Calculated properties

r2SCAN+rVV10 run on monoclinic HfSTe (C2/m) finished: calculated band gap = 0.00 eV
rev-vdW-DF2 run on BiSnSbS₄, ultrathin sheet finished: calculated smallest direct gap = 0.940 eV
GGA-PBEsol run on TaNbAsP (Imm2), 3 + 3 superlattice finished: formation energy = -0.86 eV/atom
revPBE run on WSe₂, ultrathin sheet, 2L, θ = 180°, Se atop W finished: calculated band gap = 1.41 eV
r2SCAN meta-GGA run on tetragonal AlCsF₄ (I-4m2) finished: volume = 19.1 Å³/atom; vs experiment: AlCsF4 (P-62m): volume = 16.12 Å³/atom (diffraction)
DFT-LDA run on trigonal MoWCSi (P3m1) (remark: doubtful: it includes the strain energy of another functional's geometry) finished: formation energy = -0.11 eV/atom
GGA-PBEsol run on trigonal InAlGa₂N₂As₂ (P3m1), 2/2 SL finished: formation energy = -0.04 eV/atom
DFT-LDA run on orthorhombic Pd₂GeSi (Pmn2₁) finished: density of states within about 0.4 eV of the Fermi level = 0.266 states/eV per atom
PBE+D3(BJ) run on PtSSe, ultrathin sheet (remark: doubtful) finished: electron affinity = 4.79 eV
PBE+D3(BJ) run on SnS2, sheet, two layers, turned 180°, S over Sn finished: lattice constant a = 3.662 Å, mean distance to the nearest neighbour = 2.583 Å, height between the outermost atoms = 8.817 Å, spacing of the two layers' centres = 5.849 Å
r2SCAN+rVV10 run on hexagonal NbTaLi₂N₂Cl₂ (P-6m2), 1/1 SL (remark: doubtful: it includes the strain energy of another functional's geometry) finished: formation energy = -1.09 eV/atom
GLLB-SC run on AlGaAs2 (P3m1), 4 + 4 superlattice finished: hole mass (harmonic mean over directions) = 0.228 m_e
GGA-PBEsol run on rhombohedral InAlZn₂P₂S₂ (R3m), 1/1 SL finished: hole mass (harmonic mean over directions) = 0.291 m_e
GGA-PBEsol run on trigonal MoVSSeTe₂ (P3m1), 1/1 SL finished: density of states within about 0.4 eV of the Fermi level = 0.367 states/eV per atom, spin polarisation near the Fermi level = -21.79 %, largest spin moment on one atom = 0.679 μB
GGA-PBEsol run on orthorhombic GaAlPAs (Pmm2), 1/1 SL finished: mean electron effective mass = 0.31 m_e
MS2 run on orthorhombic GaAl₂P₂As (Imm2) finished: formation energy = -0.61 eV/atom
DFT-LDA run on GeBi₂Te₄, ultrathin sheet, 2L, θ = 180°, Te atop Bi finished: binding energy of the two layers = 0.265 J/m²
GGA-PBEsol run on rhombohedral Zr₃Hf₃C₂N₂ (R-3), 2/2 SL finished: volume = 14.3 Å³/atom
DFT-LDA run on orthorhombic SiSe₂ (Ibam) (remark: doubtful: it relaxed to a cell whose proportions differ from the given one's by over 8%) finished: hole mass (harmonic mean over directions) = 1.117 m_e
r2SCAN+D3(BJ) run on tetragonal BiLi₄Ag₂Sb (P4/mmm), 1/1 SL (remark: doubtful: the cells may differ in a second way, such as a distortion that only some of them made, so their differences needn't come from the stated change) finished: density of states within about 0.4 eV of the Fermi level = 0.155 states/eV per atom
SCAN run on GaS, sheet, two layers, parallel, S over S finished: electron affinity = 3.76 eV
r2SCAN meta-GGA run on MoSeTe, ultrathin sheet, bilayer, 0° twist, Te atop Mo finished: calculated band gap = 0.73 eV
GFN1-xTB (tight binding) run on hexagonal WSeS (P-6m2), 2/2 SL finished: bulk modulus = 59 GPa
GGA-PBEsol run on Li2SrTaNbO7 (P4/mmm), 2 + 2 superlattice finished: hole mass (harmonic mean over directions) = 1.642 m_e
DFT-LDA run on GeSe₂, ultrathin sheet, bilayer, 180° twist, Se above subsurface Se finished: density of states within about 0.2 eV of the Fermi level = 0.288 states/eV per atom
GGA-PBE run on tetragonal PbGeSn₂S₂Se₂ (P4/mmm), 2/2 SL finished: formation energy = -0.35 eV/atom
PBE+D3(BJ) run on GaInSe₂, ultrathin sheet, bilayer, 0° twist, Se atop In (remark: doubtful) finished: ionization energy = 5.74 eV
PBE+D3(BJ) run on Bi₂MnTe₄, ultrathin sheet, bilayer, 0° twist, Te atop Te finished: lattice constant a = 4.256 Å, mean distance to the nearest neighbour = 2.967 Å, height between the outermost atoms = 25.45 Å, spacing of the two layers' centres = 14.59 Å
PET-MAD-S 1.6 (machine-learned potential) run on Ga2NP (P3m1) finished: formation energy = -0.31 eV/atom
r2SCAN meta-GGA run on Ag2InSn (P2/m), 1 + 1 superlattice finished: formation energy = 0.07 eV/atom
GGA-PBE run on rhombohedral Hf₂HgZnO₆ (R-3), 2/2 SL finished: formation energy = -2.43 eV/atom
GGA-PBEsol run on orthorhombic Cr₂Ti₂CN₃ (Cmm2), 2/2 SL finished: density = 5.910 g/cm³, mean distance to the nearest neighbour = 2.043 Å, lattice constant a = 5.925 Å, lattice constant b = 8.321 Å, lattice constant c = 5.785 Å, mean distance from Ti to its 6 nearest neighbours = 2.092 Å